{"formula": "Pb2ZrTiO6", "sg": "Pmm2", "case": "initial symmetry Pmm2", "xc": "HSE", "theoretical lowest direct band-gap energy E_dir [eV]": 3.683}
{"formula": "Ge3Si", "sg": "C2/m", "case": "-2% biaxial strain in the (001) plane", "xc": "Tersoff (force field)", "E_strain [meV per atom]": 9.964, "half-trace of the in-plane stress tensor (compression negative) [GPa]": -3.727}
{"formula": "NbZrO4", "sg": "Pc", "xc": "GGA-PBEsol", "DOS near EF (about ±0.4 eV) [states/eV per atom]": 0.436}
{"formula": "GaBP2", "sg": "P3m1", "xc": "DFT-LDA", "remark": "doubtful: the gap is so narrow that the bands may be inverted", "effective mass of electrons [m0]": 0.33}
{"formula": "kesterite-type Cu2ZnSnSe4", "case": "+2% strain applied along the [110] axis", "xc": "GGA-PBEsol", "volume [Å3/atom]": 23, "measured": "unstrained Cu2ZnSnSe4 (I-42m): volume 22.93 Å³/atom (diffraction)"}
{"formula": "Pb2TiSnO6", "sg": "P4/mmm", "xc": "GGA-PBEsol", "theoretical VBM–CBM gap [eV]": 2.3}
{"formula": "Si3As4", "sg": "P31c", "case": "-1.2% biaxial strain in the (0001) plane", "xc": "HSE03", "theoretical lowest direct band-gap energy E_dir [eV]": 0.641}
{"formula": "NaS", "sg": "Pm-3m", "xc": "r²SCAN", "calculated density [g/cm^3]": 2.402, "average nearest-neighbor distance ⟨dNN⟩ [Å]": 2.913, "cell length a [Å]": 3.364, "min. NN distance for Na [Å]": 2.913, "measured": "NaS (α, Na2O2 type, P-62m): density 2.01 g/cm³"}
{"formula": "Hf3TiB4", "sg": "Cmmm", "case": "at 3 GPa", "xc": "r²SCAN", "volume [Å3/atom]": 13}
{"formula": "FeB2O4F", "sg": "P1", "xc": "PBE+U", "E_form [eV/atom]": -2.4}
{"formula": "cubic CsPbBr3", "sg": "Pm-3m", "case": "+2% biaxial strain in the (111) plane, other dimensions held", "xc": "GGA-PBE", "average nearest-neighbor distance ⟨dNN⟩ [Å]": 3.289, "shortest Pb nearest-neighbour distance [Å]": 3.043, "d_max from Pb to its first coordination shell [Å]": 3.043}
{"formula": "Y6InAlN8", "sg": "P-42m", "xc": "DFT-LDA", "remark": "doubtful: it includes the strain energy of another functional's geometry", "E_form [eV/atom]": -1.5}
{"formula": "PdAuSn8", "sg": "C222", "xc": "GGA-PBEsol", "cell length a [Å]": 6.463, "lattice parameter b [Å]": 11.51, "cell length c [Å]": 6.499, "calculated density [g/cm^3]": 8.608, "average nearest-neighbor distance ⟨dNN⟩ [Å]": 2.794}
{"formula": "Cs2AuInI6", "sg": "Pmn21", "xc": "MACE-MPA-0 (machine-learned potential)", "wavenumber of the lowest-lying optical phonon at the Brillouin zone centre (negative if imaginary) [cm^-1]": -37.61}
{"formula": "Ti6GaPb", "sg": "P-6m2", "xc": "GGA-PBE", "wavenumber of the lowest-lying optical phonon at the Brillouin zone centre (negative if imaginary) [cm^-1]": 92.37}
{"formula": "Na2TaNbO6", "sg": "P4/m", "case": "biaxially strained by +1% in the (001) plane", "xc": "HSE06@PBE", "theoretical VBM–CBM gap [eV]": 3.7}